DFT results

| formula | space group | system | functional | remark | result | observed |
|---|---|---|---|---|---|---|
| rhombohedral BiFeO3 | R3c | temperature: 300, mass of: Bi, mass: 87.6 | Boltzmann equation in r2SCAN+U, with Bi's mass set to 87.6 | without scattering by spins | orientation-averaged phonon thermal conductivity at room temperature from the Boltzmann transport equation using r²SCAN+U and a modified mass for one element 4.09 W m⁻¹ K⁻¹; largest eigenvalue of the κ_l tensor at room temperature (Peierls–Boltzmann equation, r2SCAN+U, mass of one species rescaled) 4.11 W m⁻¹ K⁻¹; smallest principal value of the lattice thermal conductivity tensor at room temperature from the Boltzmann transport equation with r²SCAN+U and a modified mass for one element 4.08 W m⁻¹ K⁻¹; κ_L,max/κ_L,min at room temperature with the mass of one element modified (r²SCAN+U, BTE) 1.01; isotopically pure κ_lat at room temperature (orientational average, phonon BTE, r²SCAN+U, mass substitution on one element) 4.09 W m⁻¹ K⁻¹; κ_L along a at room temperature (r2SCAN+U BTE, one element's mass changed) 4.08 W m⁻¹ K⁻¹ | - |
| KTbTe4 | P4/nbm | - | hybrid DFT (HSE06) | - | a-axis lattice thermal conductivity at room temperature (BTE, HSE06) 1.65 W m⁻¹ K⁻¹; lattice thermal conductivity along the b axis at room temperature from the Boltzmann transport equation with HSE06 1.65 W m⁻¹ K⁻¹; lattice thermal conductivity along the c axis at room temperature (BTE, HSE06) 0.39 W m⁻¹ K⁻¹; cutoff MFP giving half of the total lattice thermal conductivity at room temperature by the BTE with the HSE06 hybrid functional 17.3 nm; directionally averaged lattice thermal conductivity κ_L of the isotopically pure crystal at room temperature from the HSE06 phonon BTE 1.24 W m⁻¹ K⁻¹; four-phonon scattering fraction for heat-carrying phonons at room temperature (BTE, HSE06) 7.5 % | - |
| ZrFe3Si2 | P6/mmm | no spin | DFT (r2SCAN) | - | mass density 6.85 g/cm^3; atomization energy per atom 5.09 eV atom⁻¹; density of states at the Fermi level 1.427 per eV per atom | - |
| double perovskite Ba2MnWO6 | Fm-3m | - | HSE06, on the structure from r2SCAN+U, of the electrons alone, at long wavelengths | - | refractive index anisotropy (Δn) 0.000; refraction index 2.091 | - |
| FeSi-type RuSi | P213 | - | DFT (r2SCAN) | - | mass density 8.22 g/cm^3; formation energy ΔE_cp relative to the most competing phases -74 meV per atom | density = 8.3 g/cm³ (cubic, T^4) |
| RbAuSe | Cmcm | - | r2SCAN+rVV10 | - | κ_lat along the a axis at room temperature from the phonon Boltzmann equation in r2SCAN 1.52 W m⁻¹ K⁻¹; κ_ph(300 K) parallel to b from the Peierls–Boltzmann equation at the r²SCAN level 0.46 W m⁻¹ K⁻¹; c-axis κ_lat at room temperature from first-principles Boltzmann transport (r²SCAN) 0.65 W m⁻¹ K⁻¹; thermal-conductivity-weighted median phonon mean free path at room temperature from r2SCAN BTE calculations 6.3 nm; lattice contribution to the thermal conductivity at room temperature (directional average, single isotope per element, r2SCAN + BTE) 0.88 W m⁻¹ K⁻¹; relative weight of four-phonon processes in the scattering of heat-conducting phonons at room temperature (r2SCAN Boltzmann transport) 23.2 % | - |
| Ru2FeSn | Fm-3m | (110) surface | DFT (r2SCAN) | - | work function φ 4.47 eV | - |
| Mo2SeS3 | P3m1 | - | derived from AMSET without the carriers' screening of phonons (r2SCAN's bands fitted to HSE06's, with spin-orbit coupling), and from the phonons' Boltzmann equation (r2SCAN+rVV10) | - | peak n-type ZT at 600 K with the lattice thermal conductivity scaled from 300 K 0.093 | - |
| Th2(CN2)N2 | P-3m1 | - | hybrid DFT (HSE06) | - | calculated energy band gap 3.11 eV | - |
| Ruddlesden-Popper Ba2SnO4 | - | - | r2SCAN, at 300 K with vibrations | - | phonon-corrected volume V at room temperature from the r2SCAN meta-GGA 16.65 Å3/atom | volume = 16.17 Å³/atom (diffraction) |
| Cd4ZnSe5 | R3m | - | derived from AMSET without the carriers' screening of phonons (r2SCAN's bands fitted to HSE06's, with spin-orbit coupling), and from the phonons' Boltzmann equation (r2SCAN) | - | peak n-type ZT at 900 K with the lattice thermal conductivity scaled from 300 K 0.298 | - |
| Ga2V4O9 | P-3c1 | double counting: following, kelvin: 600 | r2SCAN+DMFT at 600 K | - | smaller of the magnetic-ion shares of the valence and conduction band edge states in DMFT, taken as 0 when no gap exists or a wide band sets it 88 % | - |
| CuMg2InSe4 | Pmn21 | - | hybrid DFT (HSE06) | - | mean atomic volume 25.7 Å3/atom | - |
| Ni7PdGe8(02-1) | P-1 | without spin polarization | DFT (r2SCAN) | - | surface energy 1.40 J/m² | - |
| orthorhombic-I HfO2 | Pbca | - | HSE06+D3 | - | net magnetization 0.00 μ_B/atom | - |
| In4SnSe8 | R3m | - | r2SCAN+rVV10 | - | highest principal lattice thermal conductivity (LTC) at room temperature from an r2SCAN phonon BTE calculation 1.78 W m⁻¹ K⁻¹ | - |